NaPt3Si2 (space group Imma) / r2SCAN / volume: 16.6 Å^3/atom
SnPtO₄ (space group P2/m, #10) / r2SCAN / volume: 11.5 Å^3/atom
FeBaF₅ (space group P2₁2₁2₁, #19) / r2SCAN+rVV10 / volume: 13.8 Å^3/atom; vs measured: FeBaF5 (P21/c): volume 15.30 Å³/atom (diffraction)
SnIn₃O₆ (space group R3̄, #148) / HSE06 / volume: 13.4 Å^3/atom
U2Tc (space group Cmmm) / r2SCAN / volume: 18.8 Å^3/atom
CoCs₂SiO₄ (space group Cmc2₁, #36) / r2SCAN+U / volume: 18.6 Å^3/atom; vs measured: volume 18.46 Å³/atom (diffraction)
MoDySr₂O₆ (space group P2₁/c, #14) / HSE06 / volume: 13.8 Å^3/atom
NbScN₂ (space group P6₃/mmc, #194) / r2SCANh / volume: 10.7 Å^3/atom